Q: What does vdW-DF-cx give for BN (R3m)?
A: The net magnetic moment is 0.00 μB per atom.

Task: estimate the DFT-r2SCAN result for the radium manganese osmium oxide RaMn2OsO6 (P1).
Answer: net magnetic moment 0.00 μB per atom

Task: estimate the DFT-r2SCAN result for intermetallic Ho2NiPt7 (Pmm2).
Answer: volume 16.3 Å³ per atom

Q: What does DFT-HSE06 give for ottemannite Sn2S3 (Pnma)?
A: The theoretical least direct gap is 1.32 eV and the theoretical band gap with spin-orbit coupling is 1.24 eV.
As measured, it has a band gap of 1.14 eV (powder, optical measurement).

Task: estimate the DFT-PBE result for intermetallic TiIrBe2 (Fm-3m).
Answer: density 9.36 g/cm³, energy above competing phases -8 meV/atom, cohesive energy 5.57 eV/atom and states at Fermi level 0.33 per eV per atom

Q: What does DFT-r2SCAN give for the barium lutetium oxide Ba3Lu2O6 (I4/mmm)?
A: The density is 7.20 g/cm³, the energy above competing phases is 16 meV/atom and the cohesive energy is 6.16 eV/atom.

Q: What does DFT-PBE give for Ba2Mn2Sb2O (P63/mmc)?
A: The volume is 27.4 Å³ per atom.
In the lab, Ba2Mn2Sb2O (P63/mmc) shows a volume of 27.50 Å³/atom (diffraction).

Task: estimate the DFT-r2SCAN result for the lithium magnesium titanium oxide Li2MgTiO4 (P4122).
Answer: formation energy -2.90 eV per atom

Task: estimate the DFT-r2SCAN result for Sc(CN2)Cl (Pmma).
Answer: net magnetic moment 0.00 μB per atom

Q: What does DFT-PBE give for the cobalt beryllium silicide CoBe4Si (F-43m)?
A: The density is 3.99 g/cm³, the energy above competing phases is 14 meV/atom, the cohesive energy is 4.28 eV/atom and the states at Fermi level is 0.29 per eV per atom.

Task: estimate the DFT-HSE06 result for TlAg2PO4 (I-42m).
Answer: theoretical least direct gap 3.38 eV, density 7.00 g/cm³ and energy above competing phases -6 meV/atom

Q: What does DFT-r2SCAN give for the strontium chromium ruthenium oxide Sr5Cr3Ru3O17 (Cm)?
A: The volume is 12.4 Å³ per atom.